Computed values

PET-OMat-S (machine-learned potential) run on CaAgCuSi2 [F222] finished: atomic volume = 17.9 Å³/atom
rev-vdW-DF2 run on tetragonal CaFe2SiP [I4mm, No. 107] finished: atomic volume = 14.5 Å³/atom
DFT-LDA run on Al2PAs [P-4m2], +1.2% uniaxial strain along [001] finished: atomic volume = 21.3 Å³/atom
r2SCAN meta-GGA run on hexagonal YSH [P-6m2, No. 187], ε_biax = -0.8% in the (11-20) plane finished: atomic volume = 15.0 Å³/atom
DFT (PBEsol) run on orthorhombic Ti3Ir2NiGa2Al [Amm2, No. 38] finished: atomic volume = 14.4 Å³/atom
r2SCAN meta-GGA run on 15R-zinc(II) sulfide, uniaxial [1-100] strain of -4.5% finished: atomic volume = 19.2 Å³/atom [experimental value: unstrained ZnS (15-layer polytype, R3m): volume = 19.85 Å³/atom (diffraction)]
r2SCAN meta-GGA run on orthorhombic Mn4GaAl [Cmmm, No. 65], ε_biax = -3.6% in the (001) plane finished: atomic volume = 10.8 Å³/atom
DFT-LDA run on monoclinic InGaAlN3 [Cm, No. 8] finished: atomic volume = 11.9 Å³/atom
r2SCAN meta-GGA run on rhombohedral ScCu3AuSn [R3m, No. 160] finished: atomic volume = 16.0 Å³/atom
DFT (PBEsol) run on rhombohedral CaCdZn2Te4 [R3m, No. 160] finished: atomic volume = 32.7 Å³/atom
r2SCAN meta-GGA run on Ba2ReH7 [Cm], -1.6% biaxial strain in the (001) plane finished: atomic volume = 14.2 Å³/atom
DFT (PBEsol) run on tetragonal Al4PAs3 [P-4m2, No. 115], ε_biax = +3% in the (001) plane finished: atomic volume = 22.9 Å³/atom
SOGGA run on tetragonal AlB2N3 [I-4m2, No. 119], ε_biax = +1% in the (001) plane finished: atomic volume = 7.3 Å³/atom
r2SCAN meta-GGA run on monoclinic Be3Mg2CdSe6 [C2, No. 5] finished: atomic volume = 21.8 Å³/atom
DFT (PBEsol) run on chalcostibite copper antimony disulphide [Pnma, No. 62], uniaxial [001] strain of +0.5% finished: atomic volume = 20.0 Å³/atom [experimental value: unstrained CuSbS2 (Pnma): volume = 20.70 Å³/atom (diffraction)]
vdW-DF2 run on Li6AsO5I [F-43m] finished: atomic volume = 12.8 Å³/atom
DFT (PBEsol) run on trigonal Na2SrO2 [P-3m1, No. 164] finished: atomic volume = 15.0 Å³/atom
TM run on tetragonal Hf5Ag [P4/mmm, No. 123] finished: atomic volume = 20.9 Å³/atom
DFT (PBEsol) run on monoclinic Hf2Pt2ZnHg [C2/m, No. 12], ε_biax = +1.6% in the (001) plane finished: atomic volume = 17.9 Å³/atom
r²SCAN-L run on trigonal Fe7Al2 [P-3m1, No. 164], ε_biax = +2.4% in the (0001) plane finished: atomic volume = 12.3 Å³/atom
PET-MAD-S 1.6+D3(BJ) (machine-learned potential) run on GaAlN2 [P4/mmm], -3% uniaxial strain along [100] finished: atomic volume = 8.6 Å³/atom
r²SCAN+rVV10+SOC run on monoclinic Tl2Pb2S3 [C2/m, No. 12] finished: atomic volume = 27.5 Å³/atom
DFT (PBEsol) run on Mg2Y3In [P-3m1] finished: atomic volume = 26.0 Å³/atom
HSE06 hybrid DFT run on TaVTi4Ga2 [I4/mmm], +2% biaxial strain in the (001) plane (remark: doubtful) finished: atomic volume = 16.2 Å³/atom
optB88-vdW run on tetragonal Nb3Au2 [I4/mmm, No. 139] finished: atomic volume = 18.0 Å³/atom [experimental value: volume = 17.34 Å³/atom (diffraction)]
r2SCAN meta-GGA run on monoclinic Cs2MgPbSeS3 [Cm, No. 8] finished: atomic volume = 31.7 Å³/atom
r2SCAN meta-GGA run on cubic Sc4O [Pm-3m, No. 221] finished: atomic volume = 19.0 Å³/atom
r2SCAN meta-GGA run on orthorhombic ZrCuGaAl [Pmmm, No. 47] finished: atomic volume = 16.1 Å³/atom
DFT (PBEsol) run on tetragonal SrCaSb [I4/mmm, No. 139], at 8 GPa finished: atomic volume = 28.3 Å³/atom
SevenNet-0 (machine-learned potential) run on tetragonal germanium(IV) selenide [P4_12_12, No. 92] finished: atomic volume = 29.5 Å³/atom
DFT (PBEsol) run on orthorhombic BaPtAu4 [Cmmm, No. 65], at 1 GPa finished: atomic volume = 20.6 Å³/atom
SCAN run on tetragonal Sc2InN3 [I4/mmm, No. 139] finished: atomic volume = 11.8 Å³/atom